Q: What does r2SCAN+rVV10 give for VBa5N5 in C2/m, no. 12?
A: The volume per atom is 24.9 Å³/atom.

Task: estimate the r2SCAN+rVV10 result for C12H10BrCuN6 in P-1.
Answer: volume per atom 10.2 Å³/atom

Task: estimate the DFT (r2SCAN) result for AlZn2RhSc4 in R-3m, no. 166.
Answer: volume per atom 18.2 Å³/atom

Task: estimate the r2SCAN+rVV10 result for CsZnAmTe3 in Cmcm.
Answer: volume per atom 36.6 Å³/atom

Q: What does r2SCAN+rVV10 give for AgCuBa2P2 in P-6m2, no. 187?
A: The volume per atom is 24.5 Å³/atom.

Q: What does DFT (r2SCAN) give for InAu6Y in Pmm2, no. 25?
A: The volume per atom is 19.1 Å³/atom.

Q: What does DFT (r2SCAN) give for PdCoHf4 in P4/mcc, no. 124?
A: The volume per atom is 18.6 Å³/atom.

Q: What does DFT (r2SCAN) give for Y4Mg5Sn6 in Cmc21?
A: The volume per atom is 26.3 Å³/atom.

In experiments on FeLuO3 (Pnma), the volume is 10.94 Å³/atom (diffraction).
Q: What does r2SCAN+U give for hexagonal FeLuO3 in P6_3cm, no. 185?
A: The volume per atom is 12.0 Å³/atom.

Q: What does DFT (r2SCAN) give for Pd6SbAs2 in C2/m, no. 12?
A: The volume per atom is 16.4 Å³/atom.

Q: What does DFT (r2SCAN) give for GdCoSi in P4/nmm?
A: The volume per atom is 17.5 Å³/atom.

Q: What does r2SCAN+rVV10 give for NpU3Tl3S8 in R-3m, no. 166?
A: The volume per atom is 28.4 Å³/atom.

Task: estimate the DFT (r2SCAN) result for In2BaGe2 in P-3m1, no. 164.
Answer: volume per atom 28.5 Å³/atom

Task: estimate the r2SCAN+rVV10 result for AuO2F in C222_1, no. 20.
Answer: volume per atom 13.4 Å³/atom

Task: estimate the r2SCAN+rVV10 result for C9H12N2O3S in P-1, no. 2.
Answer: volume per atom 9.4 Å³/atom

Task: estimate the r2SCAN+rVV10 result for Na4BiH in C2/m.
Answer: volume per atom 25.0 Å³/atom